Calculated properties

PET-OMat-S (machine-learned potential) predicts that ordered TiSe0.75S0.25 (space group C2) has a lowest zone-centre optic mode frequency (negative when imaginary) of 135.0 cm⁻¹. r2SCAN meta-GGA predicts that Tl2NbBr4I2 (space group I4/mmm) has a mean density of states in a window of roughly ±0.2 eV centred on EF of 0.938 states/eV per atom. SCAN predicts that VNbO4 (space group P2_1/m) (+4.5% shear strain between [001] and [100]) has a total magnetic moment per atom of 0.33 Bohr magnetons per atom. HSE06+D3(BJ) gives C4H3IN2 (space group Pnma) (remark: doubtful: the cells may differ in a second way, such as a distortion that only some of them made, so their differences needn't come from the stated change) a computed minimum direct band gap of 4.003 eV. DFT (PBEsol) gives Pt4Ag3Sn (space group I4/mmm) (remark: without LO-TO splitting) a highest Γ-point phonon frequency of 193 cm⁻¹. DFT-LDA gives PuTl3 (space group Pm-3m) (+1.5% biaxial strain in the (111) plane) a total magnetic moment per atom of 0.00 Bohr magnetons per atom. MACE-MPA-0 (machine-learned potential) gives Fe4Ni2InGa (space group P-4m2) a heat of formation of -0.02 eV/atom. HSE06 hybrid DFT predicts that Hg2SnS2Te (space group I4/mmm) (at 1.5 GPa) has a computed energy band gap of 0.00 eV. rigid-ion Morse (force field) gives Ca3Ti2O7 (space group Cmc21) (+0.75% biaxial strain in the (001) plane) a strain energy of 1.157 meV atom⁻¹ and a half-trace of the in-plane stress tensor (compression negative) of 2.048 GPa. DFT (PBEsol) predicts that Tl2Se (space group P-3m1) (on the lattice of In2Se) has a C33 of 64.55 GPa, a C44 of 33.68 GPa, an isotropic Poisson ratio (VRH) of 0.353, a longitudinal acoustic velocity (polycrystalline average) of 2.482 km/s, a transverse acoustic velocity vT in polycrystalline form of 1.183 km/s and an elastic Debye temperature θD of 133.3 K. PET-OMAD-S (machine-learned potential) gives LuGaSn2 (space group P4/nmm) a heat of formation of -0.44 eV/atom. r2SCAN meta-GGA predicts that Sc3Y2Ga2N7 (space group R3m) (at 3 GPa) has an a-axis lattice constant of 3.221 angstrom, a c of 54.17 angstrom, a density ρ of 5.630 g/cm³, a mean nearest-neighbour distance of 2.241 angstrom, a smallest first-neighbour distance of yttrium of 2.339 angstrom and a maximum distance from Y to its first-shell neighbors of 2.364 angstrom. r2SCAN meta-GGA gives Y2CoIr2Rh (space group C2/m) a mean density of states in a window of roughly ±0.2 eV centred on EF of 0.802 states/eV per atom. DFT (PBEsol) predicts that Np (space group P4/nmm) (+2.4% biaxial strain in the (001) plane) (remark: without LO-TO splitting) has a highest Γ-point phonon frequency of 132 cm⁻¹. HSE06+D3 predicts that CS2 (space group Cmce) has a mean atomic volume of 29.5 Å³ per atom. MACE-MPA-0 (machine-learned potential) gives LuNi2 Laves phase (space group Fd-3m) (on the lattice of PuNi2) a longitudinal acoustic velocity (polycrystalline average) of 4.014 km/s, a transverse acoustic velocity vT in polycrystalline form of 2.090 km/s and an elastic Debye temperature θD of 281.6 K. In experiments on unstrained LuNi2 (F-43m), the Debye temperature is 278 K (polycrystal, calorimetric, Cp/T against T² below 4 K). rSCAN predicts that tetragonal LaVO4 (space group I41/amd) has an effective mass of electrons of 1.24 m_e. r²SCAN+D3(BJ) gives C2N2Se (space group Cmce) (at 8 GPa) a maximum distance from Se to its first-shell neighbors of 1.833 angstrom and a change in cell volume of -26.64 %. HSE06 hybrid DFT gives Mg2CdS2Te (space group Cmc2_1) (+4.5% biaxial strain in the (001) plane, other dimensions held) a mean nearest-neighbour distance of 2.599 angstrom, a smallest first-neighbour distance of tellurium of 2.863 angstrom and a maximum distance from Te to its first-shell neighbors of 2.910 angstrom. HSE06 hybrid DFT gives Ca2HgO2I2 (space group C2/m) (on the lattice of Ca2HgO2Br2) a computed minimum direct band gap of 3.866 eV. MACE-MPA-0 (machine-learned potential) predicts that Mg5Ag3 (space group Cmmm) has a heat of formation of -0.18 eV/atom. WC gives Ti2Nb2CN (space group P3m1) (remark: doubtful: it includes the strain energy of another functional's geometry) a heat of formation of -0.91 eV/atom. PET-OMat-S (machine-learned potential) predicts that Nb4VRh5 (space group P4/mmm) (-0.75% biaxial strain in the (001) plane) has a strain energy of 1.485 meV atom⁻¹ and a half-trace of the in-plane stress tensor (compression negative) of -2.076 GPa. HSE06 hybrid DFT predicts that ZrTa3Pt2Ge4 (space group Cm) (-0.5% uniaxial strain along [001]) has a computed energy band gap of 0.00 eV.